Calculated properties

(010)-oriented SnCdLi2Se4 surface (Pmn21, No. 31) by r2SCAN+rVV10 -> surface formation energy 0.29 J m⁻²
BiSnIn (I41md, No. 109) by r2SCAN+rVV10 -> bulk modulus B_0 39 GPa
D019 Al3Y by r²SCAN -> lowest principal value of ρ_e-ph at room temperature from r2SCAN with any correction for spin-orbit interaction 9.22 μΩ cm
ilmenite NaSbO3 (R-3) by HSE06 -> calculated bandgap 4.69 eV; vs experimental value: band gap = 3.6 eV (ilmenite)
CaSn2As2 (R-3m) by vdW-DF-cx -> mass density 5.50 g cm⁻³, energy relative to competing phases -50 meV/atom, D(E_F) 0.08 per eV per atom
Tl3P11 (Cm, No. 8) by HSE06 -> Raman scattering efficiency of the strongest peak in the 150–450 cm⁻¹ range (HSE06) 2112.1 10⁻⁹ per cm and steradian, HSE06 Raman efficiency summed over all non-longitudinal modes between 150 and 450 cm⁻¹ 7319.7 10⁻⁹ per cm and steradian, area of the dominant Raman band in the 150–450 cm⁻¹ window normalised to the whole-spectrum area, from the HSE06 hybrid functional 15 %
1T-PtSe2 (P-3m1, No. 164) by optB86b-vdW -> volume 20.6 Å³ per atom; vs experimental value: volume = 20.18 Å³/atom (diffraction)
CoMnV4O12 (C2/m), temperature: 300 by Boltzmann equation in PET-OMat, on a structure that the potential relaxed and DFT didn't -> mean ratio of phonon linewidth to phonon frequency at room temperature from the Boltzmann equation with MLIP force constants 10.81 %